Computed values

| Compound | Symmetry | System | Method | Volume [A^3/atom] | experiment |
|---|---|---|---|---|---|
| K4NaCl5 | C2/m | -1% biaxial strain in the (001) plane | DFT-PBE | 29.8 | - |
| ordered In0.5Ga0.25Al0.25As | Cm | - | DFT-PBE | 26.4 | - |
| Os2CdZn4Ga | R-3m | - | PET-OMAD-S (machine-learned potential) | 14.3 | - |
| NiAs-type MoN | P63/mmc | +2.25% biaxial strain in the (11-20) plane | DFT-r2SCAN | 10.3 | unstrained MoN (P63mc): volume = 10.01 Å³/atom (diffraction) |
| Pb3Ge5 | Cm | - | PET-OMAD-S (machine-learned potential) | 27.8 | - |
| ordered GaAs0.6Sb0.4 | R3m | - | DFT-PBEsol | 25.6 | - |
| TaZr2W4Al | P4/mmm | - | MACE-MPA-0 (machine-learned potential) | 17.6 | - |
| ordered Sn0.5Ge0.5 | I-4m2 | - | DFT-PBE | 23.7 | - |
| wurtzite CdTe | P63mc | - | AM05 | 35.2 | CdTe (F-43m): volume = 34.01 Å³/atom (diffraction) |
| ordered In1.5Ga0.5NAs | P-4m2 | -2% biaxial strain in the (100) plane | MACE-MPA-0 (machine-learned potential) | 20.2 | - |
| IrPt | Pm-3m | - | DFT-PBE | 15.4 | - |
| ordered AlP0.5As0.5 | R3m | -1% biaxial strain in the (0001) plane | DFT-PBEsol | 21.4 | - |
| Bi4NO4Br | C2/m | - | DFT-PBEsol | 17.9 | - |
| LuScSi2Se7 | C2 | at 8 GPa | PET-OMAD-S (machine-learned potential) | 22.0 | - |
| TaNbN2 | C2 | -1.2% uniaxial strain along [100] | PET-OMat-S (machine-learned potential) | 11.0 | - |
| GeS2 | P42/nmc | - | PBE+D3(BJ) | 21.9 | GeS2 (I-42d): volume = 22.88 Å³/atom (diffraction) |